Computed values

[PBEsol] Cu2O2Sr [I41/amd] (remark: doubtful): D_calc = 5.706 g/cm^3, lattice parameter c = 9.779 Å; vs experiment: density 5.51 g/cm³ (single crystal, direct density measurement), a = 5.48, c = 9.82 Å
[r2SCAN] Hg7Se6Te [R3m]: D_calc = 7.830 g/cm^3, average nearest-neighbour interatomic distance = 2.685 Å, unit-cell edge length a = 4.412 Å, lattice parameter c = 75.67 Å, avg. NN distance at the Hg site (4 neighbors) = 2.703 Å
[r2SCAN] C2GaPTi4 [P-6m2]: D_calc = 4.998 g/cm^3, average nearest-neighbour interatomic distance = 2.267 Å, unit-cell edge length a = 3.129 Å, lattice parameter c = 12.39 Å, avg. NN distance at the Ga site (12 neighbors) = 2.975 Å
[r2SCAN] TiCuZn [P4mm]: D_calc = 7.011 g/cm^3, average nearest-neighbour interatomic distance = 2.626 Å, unit-cell edge length a = 2.788 Å, lattice parameter c = 10.78 Å, mean distance between the Cu site and its first-shell neighbors = 2.787 Å